{"compound": "SrLaO2(O2)", "space_group": "Amm2", "method": "r2SCAN+rVV10", "magnetic moment per atom [Bohr magnetons per atom]": 0.00}
{"compound": "La3Ni2B2N3", "space_group": "I4/mmm", "experimental value": "density 6.942 g/cm³ (tetragonal, calculated from X-ray cell)", "method": "DFT (r2SCAN)", "D_calc [g cm⁻³]": 7.06, "E_compound − E_competing phases [meV atom⁻¹]": 14, "atomization energy per atom [eV atom⁻¹]": 5.93, "D(E_F) [per eV per atom]": 0.35}
{"compound": "IrPt", "space_group": "R-3m", "system": "(0001) surface", "method": "DFT (r2SCAN)", "workfunction [eV]": 5.48}
{"compound": "alpha″-Cd3As2", "space_group": "P42/nmc", "experimental value": "Cd3As2 (I41/acd): volume 25.36 Å³/atom (100 K, diffraction)", "method": "r2SCAN+rVV10", "cell volume per atom [A^3/atom]": 25.6}
{"compound": "Ga2Se3", "space_group": "P-3m1", "experimental value": "Ga2Se3 (α, sphalerite, F-43m): smallest direct gap 2.1 eV", "method": "hybrid DFT (HSE06)", "calculated minimum direct band gap [eV]": 0.66}
{"compound": "Mn6Fe7", "space_group": "R3m", "method": "DFT (r2SCAN)", "bulk modulus B [GPa]": 112}
{"compound": "Mg3In5", "space_group": "I4/mmm", "method": "DFT (r2SCAN)", "D_calc [g cm⁻³]": 5.71, "E_compound − E_competing phases [meV atom⁻¹]": 17, "atomization energy per atom [eV atom⁻¹]": 2.24, "D(E_F) [per eV per atom]": 0.36}
{"compound": "Bi2Ge3O9", "space_group": "P63/m", "method": "DFT (r2SCAN)", "bulk modulus B [GPa]": 50}